DFT results

Within PBEsol, orthorhombic HfZr2Ti3Nb3Pd3 (space group Cmm2) is found to have a heat of formation of -0.33 eV atom⁻¹.
Within evGW@r²SCAN, monoclinic ScSeF (space group C2/m) (ε_biax = +2.25% in the (001) plane) is found to have a theoretical energy band gap of 4.21 eV.
Within HISS, tetragonal Si5C3Ge2 (space group I-4m2) is found to have an average volume per atom of 13.7 Å^3/atom.
Experiment gives unstrained Cu2Sn0.5Si0.5S3 (alloy, Cc) a band gap of 1.4 eV. Within r²SCAN+D3(BJ), Cu4SnSiS6 (space group Cm) (-3.6% biaxial strain in the (001) plane, other dimensions held) is found to have a theoretical energy band gap of 0.68 eV.
orthorhombic Ga2AlBP4 (space group Amm2) was studied in r2SCAN, where its heat of formation equals -0.39 eV atom⁻¹.
tetragonal Pb3HgS4 (space group P4/mmm) was studied in optB88-vdW, where its average DOS within approximately ±0.2 eV of the Fermi level equals 0.081 states/eV per atom.
Ni2GeO4 (space group Fd-3m) (at 16 GPa) was studied in PBEsol+DMFT, where its largest persistent d-electron local moment in the paramagnet equals 1.856 μB and its maximum equal-time d-shell moment equals 1.894 μB.
cubic Ti3Zn (space group Pm-3n) was studied in HISS, where its G_H equals 80.54 GPa, its Hill-averaged Young's modulus equals 199.6 GPa, its elastic stiffness constant C11 equals 251.4 GPa, its elastic stiffness constant C12 equals 65.72 GPa, its elastic stiffness constant C44 equals 73.24 GPa and its polycrystalline Poisson's ratio ν (Hill average) equals 0.239.
orthorhombic ZrNbN2 (space group Pmma) was studied in r2SCAN, where its D_calc equals 7.773 g cm⁻³, its average nearest-neighbor distance ⟨d_NN⟩ equals 2.249 Å, its cell length a equals 5.530 Å, its unit cell dimension b equals 3.075 Å, its c lattice constant equals 5.330 Å and its average nearest-neighbor distance at the 6-coordinate Zr site equals 2.251 Å.
Within PBEsol, monoclinic YLuO4 (space group C2/m) is found to have a compression modulus of 163 GPa.
Within PET-MAD-S 1.6 (machine-learned potential), stannite Cu2CdSiTe4 (-3% axial strain in the [100] direction) (remark: without LO-TO splitting) is found to have a maximum zone-center phonon frequency (no LO-TO splitting) of 347 cm-1.
Within HISS, GeZr3C3Sn (space group Amm2) is found to have an average DOS within approximately ±0.2 eV of the Fermi level of 0.275 states/eV per atom.
orthorhombic Ba2CdBiAs (space group Cmc21) was studied in LDA, where its heat of formation equals -0.96 eV atom⁻¹.
Within PBEsol, orthorhombic Ta2Al3Pb (space group Fmmm) is found to have a compression modulus of 102 GPa.
rhombohedral CdNiC2O6 (space group R-3) (ε_biax = -2% in the (0001) plane) was studied in SevenNet-0 (machine-learned potential), where its average volume per atom equals 10.4 Å^3/atom.
Within CAM-B3LYP, Cu4Hg2SiGeS8 (space group Pm) (+1% uniaxial strain along [100]) is found to have a theoretical minimum direct energy gap of 4.268 eV.